## sphene (CaTiSiO$_5$) (space group C2/c)
r2SCAN meta-GGA results
crystal density: 3.54 g/cm³
decomposition energy (negative if stable): -28 meV/atom
cohesive energy (E$_{coh}$): 6.51 eV per atom
experiment: density 3.5 g/cm³ (titanite)

## KNbF3 (space group Pm-3m)
r2SCAN meta-GGA results
volume per atom: 16.6 Å³ per atom

## Mn$_2$Ir$_2$Al (space group I4/mmm), double counting: fixed, kelvin: 600
PBEsol+DMFT at 600 K with a fixed double counting results
magnetic-ion share of the DMFT DOS at the gap edge where that share is smaller (0 if gapless or if a wide band sets the gap): 0.0 %

## Sr$_2$AuBi (space group Fm-3m)
r2SCAN meta-GGA results
crystal density: 7.63 g/cm³
cohesive energy (E$_{coh}$): 3.30 eV per atom

## CdSbS$_2$Br (space group C2/m)
r2SCAN+rVV10 results
volume per atom: 24.5 Å³ per atom
experiment: volume 24.56 Å³/atom (293 K, diffraction)

## Mn$_3$AlC (space group Pm-3m)
DFT (PBE) results
crystal density: 6.17 g/cm³
decomposition energy (negative if stable): -27 meV/atom
cohesive energy (E$_{coh}$): 4.78 eV per atom
total DOS at the Fermi energy: 0.69 per eV per atom

## Cu$_2$CoO$_3$ (space group Pmmn)
PBEsol+U+V results
d character of the VBM (PBEsol+U+V): 17 %
mean U_LR: 7.28 eV
average metal–ligand intersite Hubbard V from linear response: 0.71 eV

## SrCaMnSb$_2$ (space group Cc)
a study of an altermagnet's splitting in HSE06 (with r2SCAN's k-mesh correction) results
remark: from a coarse k-mesh
mean AM spin splitting at the HSE06 level: 0.024 eV

## nordenskiöldine (CaSn(BO$_3$)$_2$)
r2SCAN meta-GGA results
crystal density: 4.17 g/cm³
decomposition energy (negative if stable): -16 meV/atom
cohesive energy (E$_{coh}$): 6.11 eV per atom
experiment: density 4.22 g/cm³ (nordenskiöldine, dolomite type, calculated from X-ray cell)

## chalcopyrite TlAgTe$_2$, non-spin-polarized
r2SCAN+rVV10 results
volume per atom: 34.5 Å³ per atom
experiment: TlAgTe2 (I-4m2): volume 29.23 Å³/atom (diffraction)

## HgIBr (space group P2$_1$)
r2SCAN+rVV10 results
magnetic moment: 0.00 Bohr magnetons per atom

## LiTa$_2$O$_5$(OH) (space group P1)
r2SCAN+rVV10 results
volume per atom: 10.5 Å³ per atom

## Ba$_3$SrPa$_2$O$_9$ (space group P-3m1)
r2SCAN meta-GGA results
crystal density: 6.78 g/cm³
decomposition energy (negative if stable): 42 meV/atom
cohesive energy (E$_{coh}$): 6.54 eV per atom

## Y$_4$Zr$_3$O$_{12}$ (space group P1)
r2SCAN meta-GGA results
volume per atom: 13.2 Å³ per atom

## Fe$_2$SbAs (space group Pmmn)
r2SCAN meta-GGA results
E$_f$: 0.03 eV per atom

## UFeNiSi$_2$ (space group P4/nmm)
r2SCAN meta-GGA results
magnetic moment: 0.00 Bohr magnetons per atom

## AcTaO$_4$ (space group I4$_1$/a)
r2SCAN meta-GGA results
position of the strongest Raman peak above 50 cm⁻¹: 836 cm-1
absolute Raman efficiency of the dominant line at wavenumbers greater than 50 cm⁻¹: 195.8 10⁻⁹ per cm and steradian
combined scattering efficiency of all Raman peaks above 50 cm⁻¹ (longitudinal optical phonons omitted): 649.8 10⁻⁹ per cm and steradian
Raman peak area ratio A$_{strongest}$/A$_{total}$ for non-LO modes above 50 cm⁻¹: 30 %
ω$_{max}$(Γ) without LO-TO splitting: 836 cm-1

## Cs$_2$NiSb$_2$ (space group P3$_1$21)
HSE06 hybrid DFT results
calculated band-gap energy: 0.34 eV

## LuOBr (space group P4/nmm)
HSE06 hybrid DFT results
calculated band-gap energy: 5.69 eV

## Ba$_4$Mn$_2$Nb$_2$O$_{11}$ (space group C2/m)
r2SCAN+U results
calculated E$_g$^dir: 1.71 eV

## Cs$_2$TlF$_5$ (space group Cmcm)
HSE06 hybrid DFT results
calculated E$_g$^dir: 5.09 eV

## KTl2Ag3S3 (space group P21/m)
r2SCAN+rVV10 results
crystal density: 6.40 g/cm³
cohesive energy (E$_{coh}$): 3.12 eV per atom

## cubic Ca$_3$AsN
r2SCAN+rVV10 results
E$_f$: -1.32 eV per atom

## TiTa$_3$S$_8$ (space group R3m)
r2SCAN+rVV10 results
remark: the magnetic order is undecided
magnetic moment: 0.08 Bohr magnetons per atom

## Gd$_2$AgGa$_3$ (space group P3m1)
r2SCAN meta-GGA results
calculated band-gap energy: 0.00 eV

## Sb2O3 (space group Fd-3m)
HSE06 hybrid DFT results
calculated E$_g$^dir: 4.50 eV
bandgap calculated with spin–orbit coupling (SOC): 4.22 eV
experiment: band gap 4.2 eV (senarmontite); Sb2O3 (Pccn): band gap 3.32 eV (powder, UV-Vis diffuse reflectance)

## YbZnSn (space group P6$_3$mc)
r2SCAN meta-GGA results
compression modulus: 59 GPa

## VBN$_2$ (space group C2/m)
r2SCAN meta-GGA results
crystal density: 3.75 g/cm³
decomposition energy (negative if stable): 481 meV/atom
cohesive energy (E$_{coh}$): 6.00 eV per atom

## CrFe2AlGe2 (space group Cmmm), double counting: fixed, kelvin: 600
PBEsol+DMFT at 600 K with a fixed double counting results
magnetic-ion share of the DMFT DOS at the gap edge where that share is smaller (0 if gapless or if a wide band sets the gap): 0.0 %

## CsAg$_2$F$_5$ (space group C2/c)
r2SCAN meta-GGA results
crystal density: 4.97 g/cm³
cohesive energy (E$_{coh}$): 3.12 eV per atom

## Ag$_4$NiO$_2$F (space group C2/m)
DFT (PBEsol) results
E$_f$: -0.53 eV per atom

## YCu$_3$Ga$_4$O$_{12}$ (space group Im-3)
r2SCAN meta-GGA results
crystal density: 6.44 g/cm³
cohesive energy (E$_{coh}$): 4.82 eV per atom